Calculated properties

[RPBE+U] NiO8Cl2, sheet, -0.5% biaxial strain in its plane: magnetization M = 0.2 μB per atom
[DFT-PBEsol] corundum-type Ti2O3 (R-3c): ρ = 4.687 g/cc, average nearest-neighbour interatomic distance = 1.999 Å, lattice constant a = 5.042 Å, unit cell dimension c = 13.88 Å, average Ti-site bond length (6 nearest neighbors) = 2.027 Å; vs measured: density = 4.6 g/cm³ (hexagonal, theoretical density), a = 5.148, c = 13.63 Å (corundum type)
[MACE-MPA-0 (machine-learned potential)] CaH2O2, two-dimensional crystal, +3% biaxial strain in its plane (remark: without LO-TO splitting): highest optical phonon frequency at Γ = 3806 1/cm
[PET-MAD-S 1.6 (machine-learned potential)] Ag2CuIn (Pmm2): bulk modulus B = 92 GPa
[DFT-PBEsol] AgCu2Sn (P3m1): D(E) averaged from about 0.4 eV below to about 0.4 eV above EF = 0.259 states/eV per atom
[PBE0@PBE] Pd3Nb2S8 (Pbam): calculated E_gap = 2.0 eV
[DFT-r2SCAN] TaSi4C5 (P3m1), +0.75% biaxial strain in the (0001) plane: lattice constant a = 3.161 Å, unit cell dimension c = 13.04 Å, ρ = 5.200 g/cc, average nearest-neighbour interatomic distance = 1.920 Å, shortest Ta–X distance (X in the first shell) = 2.036 Å, d_max from Ta to its first coordination shell = 2.158 Å
[DFT-r2SCAN] Ga6Te3Se2S, two-dimensional crystal, +6% uniaxial strain along a shortest lattice vector (remark: doubtful): ionization potential = 5.8 eV
[PET-MAD-S 1.6 (machine-learned potential)] PdNiGe2 (P21/m), +1% biaxial strain in the (001) plane: volume per atom = 15 Å3/atom
[vdW-DF-cx] MoV (Cmmm): D(E) averaged from about 0.2 eV below to about 0.2 eV above EF = 0.837 states/eV per atom, ⟨vF⟩ = 5.290 10⁵ m/s
[DFT-PBEsol] face-centered cubic platinum (remark: doubtful): D(E) averaged from about 0.2 eV below to about 0.2 eV above EF = 1.800 states/eV per atom, energy relative to hcp = -56.97 meV per atom
[DFT-PBE] 2H-copper gallium oxide: calculated min. direct gap = 1.918 eV; vs measured: CuGaO2 (Pna21): band gap = 1.47 eV (powder, diffuse reflectance absorption edge)
[MACE-MPA-0 (machine-learned potential)] GdCo2GeSi (I4mm): Voigt–Reuss–Hill shear modulus = 74.86 GPa, E_VRH = 188.2 GPa, C11 = 217.4 GPa, C12 = 74.53 GPa, C13 = 96.10 GPa, C33 = 193.1 GPa
[DFT-PBEsol] GeSiS2Se2 (C2), +1% uniaxial strain along [001]: volume per atom = 25 Å3/atom
[DFT-r2SCAN] Mg2CdZnO4 (P4mm): volume per atom = 11 Å3/atom
[PBE+U] MgMnB3O7 (Cmme): lattice constant a = 7.924 Å, cell length b = 11.76 Å, unit cell dimension c = 4.547 Å